Formula, Symmetry, expt., Functional, Heat of formation [eV/atom]
BiTeCl, P6_3mc, "formation enthalpy = -165 kJ/mol (give or take 0.023, at 298 K, from vapour pressures)", HSE06+D3, -0.6